Simulation summary

PET-OMat-S (machine-learned potential) gives CdMg₂Bi₂ [P-3m1] a formation enthalpy of -0.1 eV atom⁻¹.
PET-MAD-S 1.6 (machine-learned potential) gives Cd2Zn6S7Se [Cm] (+0.75% biaxial strain in the (010) plane) a cell volume per atom of 22 Å^3/atom.
PET-OMat-S (machine-learned potential) gives Pd₃Cu₃Sn₂ [R-3m] a cell volume per atom of 16 Å^3/atom.
MACE-MPA-0 (machine-learned potential) predicts that PbSnHfZrO6 [F-43m] (remark: without LO-TO splitting) has an ω_max(Γ) of 811 cm-1.
LDA predicts that VHf₂TaO₈ [P2/m] has a largest local magnetic moment (spin contribution) of 1.708 μB.
LDA gives an atomically thin sheet of HfZrN₂Br₂ (+3% uniaxial strain in its plane, at right angles to a shortest lattice vector) a hole conductivity effective mass (directional harmonic mean) of 1.263 m₀, an E(ε) − E(0) of 6.992 meV atom⁻¹ and a σ2D (uniaxial, tensile positive) of 4.196 N/m.
RPBE+D3 gives AlBN₂ [P-4m2] (+1% biaxial strain in the (110) plane) a hole conductivity effective mass (directional harmonic mean) of 0.712 m₀.
PBEsol gives Fe5Pt3Ni2 [P4/mmm] an a-axis lattice constant of 2.631 Å, a cell length c of 17.95 Å, a ρ_calc of 13.12 g cm⁻³, a mean nearest-neighbor separation of 2.557 Å, a minimum first-shell distance around Ni of 2.479 Å and a distance from Ni to its farthest first-shell neighbor of 2.631 Å.
SevenNet-l3i5 (machine-learned potential) gives ordered GaP₀.₆As₀.₄ [R3m] a cell volume per atom of 22 Å^3/atom.
PBE predicts that TiW₃ [P2/m] has a cell volume per atom of 16 Å^3/atom.
PBE predicts that an atomically thin sheet of BiSbSe₂Te has an electron affinity (EA) of 4.8 eV.
In experiments on NaCl (Fm-3m), the volume is 21.99 Å³/atom (293 K, diffraction). SevenNet-0 (machine-learned potential) gives rocksalt NaCl a cell volume per atom of 23 Å^3/atom.
PBE gives SrAl2HfO6 [P4/mmm] (remark: without LO-TO splitting) an ω_max(Γ) of 821 cm-1.
PBE predicts that A15 Mo₃Pt [Pm-3n] (remark: without LO-TO splitting) has an ω_max(Γ) of 252 cm-1.
Experimentally, V (Im-3m) has a volume of 13.85 Å³/atom (300 K, diffraction). PET-MAD-S 1.6 (machine-learned potential) predicts that hcp V has a cell volume per atom of 14 Å^3/atom.
optB86b-vdW predicts that Ga₂AsBi [P-4m2] (at 0.5 GPa) has a cell volume per atom of 23 Å^3/atom.
PBEsol predicts that NbMoO5 [Amm2] (+2% biaxial strain in the (010) plane) has a cell volume per atom of 14 Å^3/atom.
In the lab, unstrained ScNi5 (P6/mmm) shows a volume of 12.34 Å³/atom (diffraction). PET-OMat-S (machine-learned potential) gives ScNi₅ [P6/mmm] (-1.6% uniaxial strain along [0001]) a cell volume per atom of 13 Å^3/atom.
PBE gives Ba₂AgSb [Fm-3m] (+0.5% biaxial strain in the (110) plane) a minimum optical phonon frequency ω_min at the Γ point (imaginary modes negative) of 53.02 cm-1.
LDA gives NaBiS₂ [Cmmm] (remark: doubtful: it includes the strain energy of another functional's geometry) a formation enthalpy of -0.8 eV atom⁻¹.
PBEsol predicts that Cu₂ZnSiO₄ [P-3m1] (remark: doubtful: it includes the strain energy of another functional's geometry) has a formation enthalpy of -1.1 eV atom⁻¹.
In the lab, unstrained Ge2Sb2Te5 (HCP, P-3m1) shows a = 4.22, c = 17.17 Å. In the lab, unstrained Ge2Sb2Te5 (trigonal, P-3m1) shows a density of 6.441 g/cm³ (X-ray density). rVV10 predicts that hexagonal Ge₂Sb₂Te₅ (-2.4% biaxial strain in the (0001) plane) has an a-axis lattice constant of 4.244 Å, a cell length c of 17.80 Å, a ρ_calc of 6.142 g cm⁻³, a mean nearest-neighbor separation of 3.013 Å, a minimum first-shell distance around Te of 3.002 Å and a distance from Te to its farthest first-shell neighbor of 3.233 Å.
PBE predicts that an atomically thin sheet of SnBiInSe₄ (remark: doubtful) has an electron affinity (EA) of 5.0 eV.
r2SCAN gives Pt₃ZnO₆ [Cmmm] (+1% uniaxial strain along [100]) an a-axis lattice constant of 7.197 Å, a lattice parameter b of 9.925 Å, a cell length c of 3.176 Å, a ρ_calc of 10.93 g cm⁻³, a mean nearest-neighbor separation of 2.020 Å and a minimum first-shell distance around O of 1.973 Å.